Computed values

Calculations on half-Heusler TiCoSb in F-43m with r2SCAN (remark: without LO-TO splitting) yield a top optical phonon of 261 cm⁻¹. In the lab, it shows a highest zone-centre phonon of 264 cm⁻¹ (half-Heusler, 300 K, Raman spectroscopy). Calculations on hexagonal AlP in P6₃mc (same cell size and shape as AlAs) with RPBE+D3 (remark: without LO-TO splitting) yield a top optical phonon of 375 cm⁻¹. Calculations on orthorhombic PdNiGe₂ in Pmn2₁ with PET-OMat-S (machine-learned potential) (remark: without LO-TO splitting) yield a top optical phonon of 253 cm⁻¹. With r2SCAN, we obtain for wurtzite InAs in P6₃mc (remark: without LO-TO splitting) a top optical phonon of 212 cm⁻¹. Experiment gives InAs (P63mc) a highest zone-centre phonon of 217.2 cm⁻¹ (nanostructure, 78 K, Raman scattering).